{"formula": "InS", "case": "sheet", "xc": "r2SCAN", "calculated smallest direct gap [eV]": 2.224}
{"formula": "trigonal BaSi2", "sg": "P-3m1", "case": "+4.5% shear, axes [11-20] and [0001]", "xc": "MACE-MPA-0 (machine-learned potential)", "energy relative to the unstrained cell [meV/atom]": 7.210, "shear stress [GPa]": 2.008}
{"formula": "Ti8C5", "sg": "R-3m", "case": "-0.75% (0001) biaxial strain", "xc": "MACE-MPA-0 (machine-learned potential)", "volume [Å³ per atom]": 12.3}
{"formula": "Ru9Re", "sg": "P-6m2", "case": "-1% (0001) biaxial strain", "xc": "LDA", "strain normal to the (0001) plane [%]": 0.528}
{"formula": "Mg3CdSeTe3", "sg": "P4/mmm", "xc": "PET-OMat-S (machine-learned potential)", "elastic constant C44 [GPa]": 28.12}
{"formula": "TiO2", "sg": "P3_221", "xc": "PBE0", "calculated band gap [eV]": 5.81, "measured": "TiO2 (phase not stated): band gap = 3.0 eV (298 K)"}
{"formula": "BiLiCs2Cl6", "sg": "P4/mmm", "xc": "LDA", "lattice constant a [Å]": 5.260, "lattice constant c [Å]": 10.39, "density [g/cm³]": 4.009, "mean distance to the nearest neighbour [Å]": 2.759}
{"formula": "Ga5In3Se6S2", "sg": "P3m1", "case": "-1% (0001) biaxial strain", "xc": "rev-vdW-DF2", "electron effective mass [electron masses]": 0.11}
{"formula": "cuprite (Cu2O)", "case": "+1.5% (001) biaxial strain", "xc": "rigid-ion Morse (force field)", "energy relative to the unstrained cell [meV/atom]": -0.478, "mean in-plane stress, positive in tension [GPa]": -0.406}
{"formula": "Fe4CoPd", "sg": "Pm", "xc": "EAM (force field)", "remark": "doubtful: it relaxed to a cell whose proportions differ from the given one's by over 8%", "shear modulus (Hill average) [GPa]": 67.52, "Young's modulus (Hill average) [GPa]": 180.2}
{"formula": "Al4ZnMgO8", "sg": "F-43m", "case": "+2.4% (001) biaxial strain", "xc": "rigid-ion Morse (force field)", "energy relative to the unstrained cell [meV/atom]": 6.719, "mean in-plane stress, positive in tension [GPa]": 4.661}
{"formula": "SnSi4", "sg": "Cm", "case": "+1% (010) biaxial strain", "xc": "PBE", "volume [Å³ per atom]": 23.4}
{"formula": "B2 FeCo", "sg": "Pm-3m", "xc": "r2SCAN", "magnetic moment [μB per atom]": 2.39, "measured": "net moment = 2.42 μB/atom (at room temperature, by vibrating sample magnetometry, on an annealed powder)"}
{"formula": "cubic ZrO2", "case": "at 1.5 GPa", "xc": "HSE06@PBE", "calculated band gap [eV]": 5.35, "measured": "ZrO2 (cubic fluorite, Fm-3m) at ambient pressure: band gap = 5.8 eV (indirect)"}
{"formula": "NbTaCs2O6", "sg": "Pmm2", "case": "(001) plane strained biaxially by -3.6%, remaining dimensions unchanged", "xc": "r2SCAN", "energy relative to the unstrained cell [meV/atom]": 41.12, "mean in-plane stress, positive in tension [GPa]": -10.45}
{"formula": "Fe2LaAlO6", "sg": "R3", "xc": "mBJ", "magnetic moment [μB per atom]": 0.00}
{"formula": "ζ′-SnAu5", "case": "-0.75% (0001) biaxial strain", "xc": "PBEsol", "remark": "doubtful: the k-mesh, or the interpolation on it, may be too coarse", "volume [Å³ per atom]": 17.9, "measured": "unstrained SnAu5 (R32): volume = 17.88 Å³/atom (diffraction)"}
{"formula": "AlGaAsSb", "sg": "Pmm2", "xc": "HSE06@PBE", "calculated smallest direct gap [eV]": 0.903}
{"formula": "LaYAl2O6", "sg": "I-42m", "xc": "RPBE", "remark": "doubtful: it includes the strain energy of another functional's geometry", "formation energy [eV per atom]": -3.13}
{"formula": "KCrS2", "sg": "R-3m", "case": "spins ferromagnetic", "xc": "r2SCAN", "lattice constant a [Å]": 3.648, "lattice constant c [Å]": 21.25, "density [g/cm³]": 3.157, "mean distance to the nearest neighbour [Å]": 2.617, "measured": "KCrS2 (NaHF2 type, R-3m): a = 3.62, c = 21.16 Å (hexagonal axes)"}
{"formula": "HfTiCN", "sg": "P3m1", "xc": "TPSS", "remark": "doubtful: it includes the strain energy of another functional's geometry", "formation energy [eV per atom]": -0.85}
{"formula": "Sn3N2P2", "sg": "P2_1/m", "xc": "PBEsol", "lowest optical phonon at the zone centre (negative if imaginary) [cm⁻¹]": 33.89}
{"formula": "LuVS4", "sg": "I41/amd", "case": "-3% uniaxial strain along [110]", "xc": "PET-OMat-S+D3(BJ) (machine-learned potential)", "volume [Å³ per atom]": 22.4}
{"formula": "PdPtSi2", "sg": "Pmn2_1", "case": "using the PtNiSi2 cell parameters", "xc": "PBEsol", "density of states within about 0.2 eV of the Fermi level [states/eV per atom]": 0.218}
{"formula": "HfTiGe2O8", "sg": "Cm", "xc": "r2SCAN", "remark": "doubtful: it includes the strain energy of another functional's geometry", "formation energy [eV per atom]": -2.60}
{"formula": "SnO2", "sg": "C2/c", "xc": "GLLB-SC", "electron effective mass [electron masses]": 0.35, "measured": "SnO2 (rutile, P42/mnm): electron mass = 0.24 m_e"}
{"formula": "Cu2AlTi", "sg": "P4mm", "xc": "PBEsol", "formation energy [eV per atom]": -0.20}
{"formula": "Al5PAs4", "sg": "R3m", "xc": "revTPSS", "hole mass (harmonic mean over directions) [m_e]": 0.298}
{"formula": "WP", "sg": "P-6m2", "case": "+2% [11-20] uniaxial strain", "xc": "rVV10", "density of states within about 0.2 eV of the Fermi level [states/eV per atom]": 0.438, "mean Fermi velocity [10⁵ m/s]": 6.088, "energy relative to the unstrained cell [meV/atom]": 4.761, "uniaxial stress, positive in tension [GPa]": 5.077}
{"formula": "BaCaTi2O6", "sg": "P4/mmm", "case": "+1.5% biaxial strain in the (001) plane", "xc": "PBEsol", "energy relative to the unstrained cell [meV/atom]": 5.806, "mean in-plane stress, positive in tension [GPa]": 5.310}
{"formula": "Na3LiV2O7", "sg": "C2221", "xc": "PBE+U", "formation energy [eV per atom]": -2.36}
{"formula": "WMo3Se2Te6", "sg": "P3m1", "xc": "LDA", "remark": "doubtful: it includes the strain energy of another functional's geometry", "formation energy [eV per atom]": -0.32}